Calculated properties

SevenNet-0 (machine-learned potential) gives hexagonal MgPb5 (P-62m) a mean atomic volume of 30.4 A^3/atom.
MACE-MPA-0+D3(BJ) (machine-learned potential) gives rhombohedral LiAl2BiO6 (R3) a mean atomic volume of 10.1 A^3/atom.
SevenNet-0 (machine-learned potential) gives Na2PdClBr3 (Amm2) a mean atomic volume of 27.7 A^3/atom.
MACE-MPA-0 (machine-learned potential) gives trigonal NiCu3Ag2 (P-3m1) a mean atomic volume of 14.0 A^3/atom.
GGA-PBEsol gives trigonal BaSbAsO6 (P312) (at 4 GPa) a mean atomic volume of 14.2 A^3/atom.
r²SCAN predicts that orthorhombic GaVO4 (Cmcm) has a mean atomic volume of 11.5 A^3/atom.
PET-OMat-S (machine-learned potential) gives cubic ScZrRuFe (F-43m) a mean atomic volume of 16.3 A^3/atom.
PET-OMAD-S (machine-learned potential) gives hexagonal CsNaS (P-6m2) a mean atomic volume of 31.2 A^3/atom. Measurements on CsNaS (P4/nmm) find a volume of 30.43 Å³/atom (diffraction).
HSE gives trigonal Nb3RuN4 (P-3m1) a mean atomic volume of 10.4 A^3/atom.
r²SCAN predicts that trigonal GeSiC (P3m1) (-2% uniaxial strain along [0001]) has a mean atomic volume of 13.9 A^3/atom.
HISS predicts that tetragonal ZnIn2Se4 (P-42m) (+1% biaxial strain in the (001) plane) has a mean atomic volume of 27.3 A^3/atom. As measured, unstrained ZnIn2Se4 (I-4) has a volume of 26.60 Å³/atom (diffraction).
SevenNet-0+D3(BJ) (machine-learned potential) gives tetragonal LaYNb2O8 (I-4) a mean atomic volume of 13.4 A^3/atom.
r2SCAN+D3(BJ) gives Sb2BiPTe2Se4 (Cm) a mean atomic volume of 28.9 A^3/atom.
HSE gives L12 AuPd3 (Pm-3m) a mean atomic volume of 15.6 A^3/atom.
GGA-PBEsol gives tetragonal VFe2Ni (P4/mmm) (at 2.5 GPa) (remark: doubtful) a mean atomic volume of 10.8 A^3/atom.
PET-OMat-S (machine-learned potential) predicts that tetragonal NiB (I41/amd) has a mean atomic volume of 8.0 A^3/atom. Experiment gives NiB (Cmcm) a volume of 8.02 Å³/atom (diffraction).